Simulation summary

formula & space group & system & method & remark & result & lab value \\
\hline
CdZn$_4$Se$_4$S & #44 & n-type carriers & r2SCAN + SOC & - & thermoelectric power (TEP) at 600 K with doping of 1e+18 per cubic centimetre -328 uV/K; thermoelectric power (TEP) at 600 K with doping of 1e+19 per cubic centimetre -150 uV/K; thermoelectric power (TEP) at 600 K with doping of 1e+20 per cubic centimetre -46 uV/K & - \\
RbLi₂Ga₂B₃O₉ & P2/c & - & r²SCAN & - & atomic volume 11.7 Å3/atom & volume = 11.69 Å³/atom (296 K, diffraction) \\
BaLa$_3$Ti$_4$O$_{12}$ & #1 & - & r2SCAN+U & - & F$_{vib}$(50 K) 58 meV/atom; F$_{vib}$(100 K) 56 meV/atom; F$_{vib}$(200 K) 46 meV/atom; F$_{vib}$(298 K) 27 meV/atom; F$_{vib}$(600 K) -67 meV/atom; F$_{vib}$(1000 K) -249 meV/atom & - \\
AgCu$_3$In$_4$Te$_8$ & #1 & - & r²SCAN & - & thermal-expansion term (dE_g/dT)_TE at 300 K -0.10 meV/K; implicit (lattice dilation) part of the zero-point bandgap correction -13 meV; band gap shift at 300 K due to zero-point and thermal lattice expansion -30 meV & - \\
Ba$_2$CaIn$_2$As$_4$ & #12 & - & r2SCAN + SOC & The undoped crystal's own electrons and holes change the coefficient by 10 μV/K or more up to 10¹⁹ per cm³ at 600 K and up to 10¹⁹ at 900 K, and the second set's often at heavier doping and lower temperature too. Those values, of which some even have their sign reversed, hang on the gap, and on giving electrons and holes the same relaxation time. r2SCAN usually makes a gap too narrow. HSE06 gives these bands a gap of 0.76 eV & electrical conductivity per relaxation time σ/τ of the undoped material at 300 K 0.00028 ×10¹⁸ per Ω m s; electrical conductivity per relaxation time σ/τ of the undoped material at 600 K 0.077 ×10¹⁸ per Ω m s; electrical conductivity per relaxation time σ/τ of the undoped material at 900 K 0.64 ×10¹⁸ per Ω m s & - \\
BiMg$_2$FeO$_6$ & #146 & - & r2SCAN+U & - & enthalpy of formation -2.00 eV per atom & - \\
Sm$_2$SCl$_4$ & #15 & - & r²SCAN & - & Sm–Cl nearest-neighbor distance 2.77 angstrom; Sm–S nearest-neighbor distance 2.79 angstrom & - \\
CdSb2O6 & P-31m & at 300 K & r²SCAN & - & a-axis lattice thermal conductivity of a single 100 nm grain 7.5 W/mK; phonon thermal conductivity in the b direction inside one 100 nm grain 7.5 W/mK; intragrain lattice thermal conductivity along c for a grain size of 100 nm 3.9 W/mK & - \\
Ba$_2$CdUO$_6$ & #225 & - & r2SCAN + SOC & - & 900 K thermoelectric power (TEP) without doping 1031 uV/K & - \\
Mg$_2$ZrO$_4$ & #12 & - & r²SCAN & - & rms vibrational amplitude of O in the a direction at 298 K 0.081 angstrom; u$_{rms}$(O) along b at 298 K 0.073 angstrom; root-mean-square displacement of oxygen along the c axis at 298 K 0.079 angstrom & - \\
alpha-bismuth orthoniobate & - & - & r²SCAN & - & relative change in cell parameter a (%) for a relative volume change of 1% 0.33; per cent change in b-axis length for a unit-cell volume change of 1 per cent 0.34; Δc/c$_0$ in percent at a ΔV/V$_0$ of 1% 0.33 & - \\
NdMnSbO & #129 & - & r²SCAN & - & constant-volume specific heat (Cv, 298 K) 0.269 J/g·K & - \\
stillwellite-type strontium boroarsenate & - & - & r²SCAN & has imaginary modes & high-frequency dielectric constant 2.92; refractive index 1.71; optical anisotropy Δn 0.027; reflectivity below the band gap 0.068; electronic part of the polarisability (α$_{el}$) 9.29 Å³ per formula unit; highest polar longitudinal optical phonon frequency 1161 cm^-1 & - \\
CaMn$_2$O$_2$(PO$_4$)$_2$ & #70 & - & r2SCAN+U and HSE06 & - & high-frequency dielectric constant 5.15; ionic part of the relative permittivity 17.9; refractive index 2.27; optical anisotropy Δn 0.543; reflectivity below the band gap 0.151; electronic part of the polarisability (α$_{el}$) 21.9 Å³ per formula unit & - \\
vanadium monotelluride & #129 & - & r2SCAN+rVV10 & - & root-mean-square displacement of vanadium along the c axis at 298 K 0.097 angstrom; root mean square atomic displacement (V, ⊥ c, 298 K) 0.101 angstrom; root-mean-square displacement of tellurium along the c axis at 298 K 0.097 angstrom; root mean square atomic displacement (Te, ⊥ c, 298 K) 0.110 angstrom & - \\
Cs$_2$LiPO$_4$ & #36 & - & r²SCAN & - & high-frequency dielectric constant 2.65; ionic part of the relative permittivity 4.76; refractive index 1.63; optical anisotropy Δn 0.017; reflectivity below the band gap 0.057; electronic part of the polarisability (α$_{el}$) 12.0 Å³ per formula unit & - \\
Sc$_2$SiTe & #166 & - & PBEsol + SOC & - & plasma energy ħω_p along a 3.0 eV; c-axis plasma frequency 2.6 eV & - \\
SrFe2(SeO3)4 & P2/m & - & r2SCAN+U & - & F$_{vib}$(50 K) 66 meV/atom; F$_{vib}$(100 K) 64 meV/atom; F$_{vib}$(200 K) 53 meV/atom; F$_{vib}$(298 K) 34 meV/atom; F$_{vib}$(600 K) -59 meV/atom; F$_{vib}$(1000 K) -237 meV/atom & - \\
PtAg7 & Fm-3m & - & r²SCAN & - & electrical resistivity at 300 K 2.6 uOhm cm & - \\
RuGa$_3$ & #136 & T = 300 K & r²SCAN & - & ω at 50% κ$_{ph}$ accumulation 50 cm^-1; ω at 90% κ$_{ph}$ accumulation 167 cm^-1 & - \\
Sc4SeS5 & C2/m & - & r²SCAN & - & centre of the most intense infrared absorption band 291 cm^-1; infrared intensity I$_{IR}$ of the strongest IR-active phonon 2115 km/mol; combined IR intensity of all vibrational modes 8306 km/mol; highest polar longitudinal optical phonon frequency 426 cm^-1 & - \\
Sn2SiF8 & C2/m & holes & r2SCAN + SOC & - & thermoelectric power (TEP) at 600 K with doping of 1e+18 per cubic centimetre 786 uV/K; thermoelectric power (TEP) at 600 K with doping of 1e+19 per cubic centimetre 587 uV/K; thermoelectric power (TEP) at 600 K with doping of 1e+20 per cubic centimetre 388 uV/K; thermoelectric power (TEP) at 600 K with doping of 1e+21 per cubic centimetre 188 uV/K & - \\
BaGeSiS$_4$ & #11 & T = 300 K & r2SCAN+rVV10 & - & κ$_{ph}$ 2.0 W/mK; lattice contribution to thermal conductivity in the isotopically pure limit 2.0 W/mK; lattice thermal conductivity at a crystallite size of 100 nm 1.4 W/mK; lattice component of thermal diffusivity 1.4 mm²/s; ρc_v 1.44 MJ/(m³ K); anharmonic linewidth/frequency (heat-capacity-weighted, %) 2.9 & - \\
AgScTe2O8 & Cmmm & at 300 K & r²SCAN & - & 3rd-order/2nd-order force ratio in percent for thermal displacements with classical statistics 16; four-phonon scattering as a percentage of all scattering of heat-carrying phonons 8; coherences' conductivity κ$_C$ as a percentage of total lattice thermal conductivity 6 & - \\
ZnSnSbAs & #160 & T = 300 K & r2SCAN+rVV10 & - & ω at 50% κ$_{ph}$ accumulation (100 nm grains) 50 cm^-1; ω at 90% κ$_{ph}$ accumulation (100 nm grains) 96 cm^-1 & - \\
DySBr & #59 & - & r2SCAN+rVV10 and r2SCAN & - & average ħω_LO 29 meV & - \\
dicalcium plumbide & #62 & T = 300 K & r²SCAN & - & phonon thermal conductivity along the a axis 1.1 W/mK; κ$_{lat}$ (b axis) 1.5 W/mK; c-axis lattice thermal conductivity 1.2 W/mK & - \\
SrCaMgSbP & #36 & - & r2SCAN+rVV10 & - & root-mean-square displacement of Sr along one axis at 298 K 0.110 angstrom; root-mean-square displacement of Ca along one axis at 298 K 0.104 angstrom; root-mean-square displacement of Mg along one axis at 298 K 0.101 angstrom; root-mean-square displacement of Sb along one axis at 298 K 0.093 angstrom; root-mean-square displacement of P along one axis at 298 K 0.100 angstrom & - \\
cubic Sc2O3 & Ia-3 & electrons & r2SCAN + SOC & - & largest ratio of power factor to scattering time at 300 K 4.4 ×10¹⁰ W/(m K² s); largest ratio of power factor to scattering time at 600 K 12 ×10¹⁰ W/(m K² s); largest ratio of power factor to scattering time at 900 K 18 ×10¹⁰ W/(m K² s) & - \\
iron trialuminide & #136 & T = 300 K & r²SCAN & - & a-axis lattice thermal conductivity of a single 100 nm grain 6.0 W/mK; phonon thermal conductivity in the b direction inside one 100 nm grain 6.0 W/mK; intragrain lattice thermal conductivity along c for a grain size of 100 nm 4.7 W/mK & - \\
Ti$_2$S & #58 & - & PBEsol & - & plasma energy ħω_p 2.2 eV; root-mean-square Fermi velocity 0.20 ×10⁶ m/s; electronic density of states N(E$_F$) for both spin directions 0.65 per eV per atom; electron-phonon coupling parameter λ$_{ep}$ 0.35; λ$_{tr}$ 0.35; median phonon energy weighted by α_tr²F(ω)/ω 27 meV & - \\
Pr3UO6Cl3 & P63/m & - & r²SCAN & without LO-TO splitting & highest optical phonon frequency at Γ 709 cm^-1 & - \\